Simulation summary

Crystal	Space group	Theory	Volume [Å³/atom]	measured
Yb2ScTaO6	P-1	r2SCAN meta-GGA	13.2	-
Os4Ir	I4/m	r2SCAN meta-GGA	14.1	-
Pd7Al13	P3m1	r2SCAN meta-GGA	16.1	-
TlReTcO8	P-1	r2SCAN+rVV10	16.3	-
Gd2MgHfO6	P21/m	r2SCAN meta-GGA	12.4	-
Ba3Al4O9	P6322	HSE06 hybrid DFT	16.6	-
germanium diselenide	Fdd2	r2SCAN+rVV10	29.2	-
Ti2MnAl	Pmma	r2SCAN meta-GGA	14.5	-
MoReB2	I41md	r2SCAN meta-GGA	10.1	-
Cd2OF2	Ibca	r2SCAN+rVV10	14.8	-
CoGeSb	P21/c	r2SCAN meta-GGA	17.5	-
Sr2ZrGeO6	I4/m	r2SCAN meta-GGA	12.4	-
B2AsP	Pmc21	r2SCAN meta-GGA	12.6	-
Na2SrTeI2	P4/nmm	r2SCAN+rVV10	34.7	-
Rb4Sc15S21	Cm	r2SCAN meta-GGA	22.5	-
Rh2InBi2	P-3m1	DFT (PBEsol)	21.7	-
Rb2Na4Ba6Sr3Te12	P-3m1	rev-vdW-DF2	39.4	-
Fe6GeTe3	P63/m	r2SCAN meta-GGA	18.5	-
Sr7Ru2O12	Pbam	DFT (PBEsol)	14.6	-
SbO(AsO4)	P212121	r2SCAN meta-GGA	14.2	volume 14.04 Å³/atom (diffraction)
NaAg3Ti4O12	Im-3	r2SCAN meta-GGA	10.8	-
Ta2CSb2	P-3m1	r2SCAN meta-GGA	19.7	-
KCu3Co4Mn2O12	P321	r2SCAN+U	11.5	-
Nb3Ru	Fm-3m	r2SCAN meta-GGA	16.6	-